First-principles data

| crystal | space group | case | observed | theory | remark | result |
|---|---|---|---|---|---|---|
| cobaltous oxide | R3m | (0001) plane strained biaxially by -1% | unstrained CoO (Fm-3m): volume 9.65 Å³/atom (diffraction) | PBEsol | - | volume per atom 10 Å³/atom |
| Si4C3Ge | Pm | (001) plane strained biaxially by +2% | - | PET-MAD-S 1.6 (machine-learned potential) | - | strain energy 11.54 meV atom⁻¹; average of the two in-plane principal stresses (tension taken as positive) 7.117 GPa |
| MgZn2O3 | P-3m1 | - | - | SevenNet-l3i5 (machine-learned potential) | - | volume per atom 10 Å³/atom |
| Li2TaSbO6 | R3 | at 12 GPa | - | PBE | - | wavenumber of the lowest-lying optical phonon at the Brillouin zone centre (negative if imaginary) 191.1 1/cm; average electronic part of the relative permittivity 4.555; static refractive index n(0) averaged over directions 2.134; refractive index difference ne − no 0.044 |
| Nb2FeCo3 | P63/mmc | - | - | WC | - | net magnetic moment μ 0.5 μB/atom |
| Cr2PAs | P-6m2 | at 1.5 GPa | - | PBE | - | density of states within about 0.2 eV of the Fermi energy 0.660 states/eV per atom; spin polarization near EF 23.50 %; maximum site-projected spin moment 2.189 μB |
| rutile tantalum(IV) oxide | P42/mnm | P = 6 GPa | - | AM05 | - | density of states within about 0.2 eV of the Fermi energy 0.380 states/eV per atom |
| vacancy-ordered double perovskite cesium hexachloroplatinate(IV) | - | under uniaxial strain of +1% in the [111] direction, other dimensions fixed | unstrained Cs2PtCl6 (Fm-3m): optical gap 2.16 eV (powder) | SCAN | - | calculated smallest direct gap 2.434 eV |
| Sr2TiPbO6 | Amm2 | - | - | PBE | - | lattice constant a 8.076 Å; cell parameter along the b axis 5.918 Å; c lattice constant 6.063 Å; density 6.032 g cm⁻³; mean distance to the closest neighbouring atom 2.068 Å |
| Bi2TeSe | P3m1 | in the Sb2TeSe lattice | - | HSE06 | doubtful: the step to a band edge, which was taken from another method's bands, may not hold here | calculated electronic band gap 0.2 eV |
| sodium monoxide | Pn-3m | in the Ag2O lattice | - | PBE | - | C11 40.11 GPa; C12 54.82 GPa; C44 11.11 GPa |
| Sb2STe2 | P3m1 | -3.6% biaxial strain in the (0001) plane | - | HSE03 | - | calculated electronic band gap 0.0 eV |
| Mg2SSe | P3m1 | P = 4 GPa | - | PBEsol | - | volume per atom 23 Å³/atom |
| ZrSn3S8 | R-3m | under uniaxial strain of -0.8% in the [0001] direction | - | r2SCAN+D3(BJ)-ATM | - | wavenumber of the lowest-lying optical phonon at the Brillouin zone centre (negative if imaginary) 30.14 1/cm |
| GeSi5C6 | P3m1 | P = 4 GPa | - | PBE | - | lattice constant a 3.102 Å; c lattice constant 15.23 Å; density 3.732 g cm⁻³; mean distance to the closest neighbouring atom 1.891 Å; distance from germanium to the closest atom in its first coordination shell 1.926 Å; longest Ge bond length in the first coordination shell 1.989 Å |
| WReSe4 | P-6m2 | - | - | optB88-vdW | - | volume per atom 22 Å³/atom |